{"compound": "Ca3Mg3Ga2", "space_group": "P-62m", "method": "PET-OMAD-S (machine-learned potential)", "atomic volume [Å³/atom]": 26.1}
{"compound": "cubic TaNi2Sn", "space_group": "Fm-3m, cubic", "method": "DFT-r2SCAN", "atomic volume [Å³/atom]": 14.4}
{"compound": "orthorhombic MoAsP", "space_group": "Pmn2_1, orthorhombic", "method": "PET-OMAD-S (machine-learned potential)", "atomic volume [Å³/atom]": 17.1}
{"compound": "MgAlGaSnAs4", "space_group": "I-4", "system": "at 2 GPa", "method": "MACE-MPA-0 (machine-learned potential)", "atomic volume [Å³/atom]": 25.2}
{"compound": "trigonal K2SnH6", "space_group": "P-3m1, trigonal", "method": "DFT-r2SCAN", "atomic volume [Å³/atom]": 14.3}
{"compound": "monoclinic AuPS2", "space_group": "Cm, monoclinic", "system": "+2.4% strain applied along the [001] axis", "method": "PET-OMAD-S+D3(BJ) (machine-learned potential)", "atomic volume [Å³/atom]": 19.6}
{"compound": "tetragonal CoIn4", "space_group": "I4/mmm, tetragonal", "method": "DFT-HSE06", "atomic volume [Å³/atom]": 22.7}
{"compound": "TiNiCuIn", "space_group": "F-43m", "method": "DFT (LDA)", "atomic volume [Å³/atom]": 13.6}
{"compound": "tetragonal CrCo8", "space_group": "I4/mmm, tetragonal", "method": "DFT-PBEsol", "remark": "doubtful", "atomic volume [Å³/atom]": 10.4}
{"compound": "orthorhombic MgCd2Ti3Ru3Ir3", "space_group": "Imm2, orthorhombic", "method": "DFT-r2SCAN", "atomic volume [Å³/atom]": 15.1}
{"compound": "orthorhombic Be3SO2", "space_group": "Cmc2_1, orthorhombic", "method": "DFT-PBEsol", "atomic volume [Å³/atom]": 9.0}
{"compound": "Ti2AlN", "space_group": "P63/mmc", "system": "+2% uniaxial strain along [1-100]", "method": "DFT-HSE06", "atomic volume [Å³/atom]": 13.1}
{"compound": "InAl4N2Sb3", "space_group": "R3m", "method": "DFT-r2SCAN", "atomic volume [Å³/atom]": 22.1}
{"compound": "tetragonal Hf2CrRh", "space_group": "P4/mmm, tetragonal", "method": "PET-OMat-S (machine-learned potential)", "atomic volume [Å³/atom]": 17.0}
{"compound": "orthorhombic ScCu4Ga", "space_group": "Cmmm, orthorhombic", "method": "r2SCAN+SOC", "atomic volume [Å³/atom]": 14.1}
{"compound": "monoclinic BaCaMg4Sb2Bi2", "space_group": "Cm, monoclinic", "method": "PET-OMAD-S (machine-learned potential)", "atomic volume [Å³/atom]": 30.7}
{"compound": "Pt3Rh", "space_group": "Pm-3m", "system": "at 6 GPa", "method": "PET-OMAD-S (machine-learned potential)", "atomic volume [Å³/atom]": 14.3}
{"compound": "Cd2Y", "space_group": "Fd-3m", "method": "MACE-MPA-0 (machine-learned potential)", "atomic volume [Å³/atom]": 24.9, "lab value": "Cd2Y (P-3m1): volume 24.09 Å³/atom (diffraction)"}
{"compound": "trigonal Ge3N4 (germanium nitride)", "space_group": "P31c, trigonal", "system": "-1.2% strain applied along the [11-20] axis", "method": "MACE-MPA-0+D3(BJ) (machine-learned potential)", "atomic volume [Å³/atom]": 12.5}
{"compound": "GaAl2P3", "space_group": "P3m1", "system": "+3% uniaxial strain along [0001]", "method": "GFN1-xTB (tight binding)", "atomic volume [Å³/atom]": 22.2}
{"compound": "trigonal MgCd2S2Te", "space_group": "P3m1, trigonal", "method": "AM05", "atomic volume [Å³/atom]": 27.4}
{"compound": "orthorhombic Ti8Pb3Ge", "space_group": "Imm2, orthorhombic", "method": "DFT-r2SCAN", "atomic volume [Å³/atom]": 18.2}
{"compound": "tetragonal Ga4AlSb5", "space_group": "I-4m2, tetragonal", "method": "PET-OMAD-S (machine-learned potential)", "atomic volume [Å³/atom]": 28.6}
{"compound": "monoclinic BaSr2NiS4", "space_group": "C2/c, monoclinic", "method": "DFT-HSE06", "remark": "not the ground state", "atomic volume [Å³/atom]": 26.4}